{"formula": "CsBeP", "sg": "No. 194", "xc": "r²SCAN", "volume [Å³/atom]": 24}
{"formula": "Zr3C2", "sg": "R-3c", "xc": "BLYP", "volume [Å³/atom]": 16}
{"formula": "ZnAl2Se4", "sg": "I-42m", "xc": "GGA-PBEsol", "volume [Å³/atom]": 23, "observed": "ZnAl2Se4 (I-4): volume = 23.58 Å³/atom (diffraction)"}
{"formula": "Zr3RuCd2", "sg": "No. 123", "xc": "PET-OMat-S (machine-learned potential)", "volume [Å³/atom]": 21}
{"formula": "Cd6ZnS2Se5", "sg": "No. 160", "xc": "LDA", "volume [Å³/atom]": 26}
{"formula": "CaSc2AlO", "sg": "No. 123", "xc": "HSE06", "volume [Å³/atom]": 18}
{"formula": "V3Mo2", "sg": "R-3m", "case": "-1.5% uniaxial strain along [0001]", "xc": "GGA-PBEsol", "volume [Å³/atom]": 14}
{"formula": "Mg4AsPN6", "sg": "No. 8", "xc": "PET-OMAD-S (machine-learned potential)", "volume [Å³/atom]": 12}
{"formula": "HOF", "sg": "No. 19", "xc": "PET-OMat-S+D3(BJ) (machine-learned potential)", "volume [Å³/atom]": 10}
{"formula": "Y2AlInO6", "sg": "Cm", "case": "-2% biaxial strain in the (100) plane", "xc": "PET-MAD-S 1.6 (machine-learned potential)", "volume [Å³/atom]": 13}
{"formula": "Hf2TiAu9", "sg": "P-3m1", "xc": "MACE-MPA-0 (machine-learned potential)", "volume [Å³/atom]": 18}
{"formula": "FrTl2NbS4", "sg": "No. 121", "xc": "GGA-PBEsol", "volume [Å³/atom]": 31}